Computed values

HSE06+D3 run on cubic AlV4S8 (F-43m) finished: magnetization M = 0.54 Bohr magnetons per atom
AM05 run on rhombohedral LuFe2O4 (R-3m) finished: theoretical VBM–CBM gap = 0.00 eV; vs measured: band gap 0.5 eV (optical spectroscopy)
r2SCAN0 run on hexagonal NbCo3 (P63mc) finished: magnetization M = 1.51 Bohr magnetons per atom; vs measured: NbCo3 (C15, Fd-3m): saturation moment per atom 0.128 μB
HSE06+D3 run on lawrencite (FeCl2) (remark: D3 may have made this false; of the electrons alone, at long wavelengths) finished: index of refraction (n) = 1.85, double refraction = 0.183; vs measured: refractive index 1.6 (lawrencite, at 589 nm, rounded)
r2SCAN+rVV10 run on stannite Cu2CoSnS4 (remark: the highest of several in any direction; with PBEsol+U's ε∞) finished: wavenumber of the LO mode at the zone centre = 351 1/cm
revPBE+D3 run on 1T-PdTe2 finished: theoretical VBM–CBM gap = 0.00 eV; vs measured: band gap 0 eV (C6, a metal, no gap)
revPBE run on orthorhombic EuBiW2O9 (Pnma) finished: μ_spin(Eu) = 6.03 μB
r2SCAN0 run on orthorhombic NaFeO2 (Pna21) finished: mean atomic volume = 13.4 Å^3/atom; vs measured: volume 13.60 Å³/atom (diffraction)
rev-vdW-DF2 run on orthorhombic BaCrO4 (Pnma) finished: C33 = 105 GPa, C44 = 1.3 GPa, C66 = 17.4 GPa
HSE06+D3 run on orthorhombic BaBr2 (Pnma) finished: mean atomic volume = 32.7 Å^3/atom; vs measured: volume 33.90 Å³/atom (diffraction)
LAK run on ZnSc2S4 thiospinel finished: theoretical smallest direct gap = 1.29 eV; vs measured: optical gap 2.1 eV (spinel, optical absorption)
r2SCAN+D3 run on orthorhombic CePt (Cmcm) finished: magnetization M = 0.52 Bohr magnetons per atom
PBE+U run on layered LiVO2 (R-3m) finished: μ_spin(V) = 1.49 μB
revPBE run on monoclinic ZrS3 (P21/m) (remark: without LO-TO splitting) finished: highest Γ-point phonon frequency = 524 1/cm; vs measured: highest zone-centre phonon 529 cm⁻¹ (298 K, Ag mode, Raman)
B3LYP run on perovskite NaOsO3 (remark: in its own antiferromagnetic order) finished: magnetization M = 0.00 Bohr magnetons per atom
revPBE+D3 run on Cs (Im-3m) finished: magnetization M = 0.00 Bohr magnetons per atom
BLYP run on rocksalt YbP finished: magnetization M = 0.00 Bohr magnetons per atom
r2SCAN+rVV10, corrected for spin-orbit coupling run on MnSn2 (I4/mcm) finished: formation enthalpy = -0.03 eV atom⁻¹; vs measured: formation enthalpy -27.4 kJ/mol (tetragonal, 298 K)
r2SCAN+D4 run on defect chalcopyrite ZnIn2Te4 finished: a-axis length = 6.175 Å, c = 12.382 Å; vs measured: a = 6.122, c = 12.24 Å (defect chalcopyrite, 298 K)
HSE06 run on α-BaZn2As2 finished: theoretical smallest direct gap = 0.82 eV
r2SCANh run on cotunnite-type SnCl2 (Pnma) finished: theoretical VBM–CBM gap = 3.98 eV; vs measured: band gap 3.9 eV (300 K, diffuse reflectance)
GLLB-SC run on paramelaconite (Cu4O3), on the r2SCAN structure finished: theoretical smallest direct gap = 1.06 eV; vs measured: Cu4O3 (paramelaconite, I41/amd): smallest direct gap 1.37 eV (film, 300 K, UV-Vis-NIR transmission and reflectance)
r2SCAN+D4 run on 1T-CrTe2 finished: formation enthalpy = -0.39 eV atom⁻¹
MS2 run on CrB-type NbB finished: mean atomic volume = 11.3 Å^3/atom; vs measured: volume 11.39 Å³/atom (diffraction)
LDA run on hexagonal CdSe (remark: the highest polar mode's) finished: TO phonon wavenumber at the Brillouin zone centre = 177 1/cm; vs measured: zone-centre TO phonon 172 cm⁻¹ (wurtzite, single crystal, E1)
r2SCAN+D3 run on rutile GeO2 finished: a-axis length = 4.398 Å, c = 2.866 Å; vs measured: a = 4.395, c = 2.852 Å (argutite (tetragonal))
HSEsol run on rock-salt RbBr (Fm-3m) (remark: without LO-TO splitting) finished: highest Γ-point phonon frequency = 87 1/cm; vs measured: RbBr (Fm-3m): highest zone-centre phonon 88 cm⁻¹ (film, far-infrared transmission)
MS2 run on hexagonal Zn2Mo3O8 (P63mc) finished: mean atomic volume = 10.9 Å^3/atom; vs measured: volume 11.06 Å³/atom (293 K, diffraction)
rVV10 run on Ca2Fe2O5 (Pnma) finished: rigidity modulus μ of the isotropic aggregate = 47.7 GPa, Young's modulus (isotropic average) = 127 GPa, isotropic Poisson's ratio = 0.329, C11 = 184 GPa, C12 = 94.2 GPa, C13 = 86.8 GPa
PBEsol run on corundum-type Mg4Nb2O9 finished: mean atomic volume = 10.8 Å^3/atom; vs measured: volume 10.79 Å³/atom (diffraction)
PBEsol run on Cs2AgSbCl6 double perovskite (Fm-3m) finished: a-axis length = 10.567 Å; vs measured: a = 10.713 Å (powder X-ray diffraction)
PBE+U run on magnetite (Fe3O4) (remark: without LO-TO splitting) finished: highest Γ-point phonon frequency = 632 1/cm; vs measured: highest zone-centre phonon 668 cm⁻¹ (inverse spinel, A1g Raman mode, Raman spectroscopy)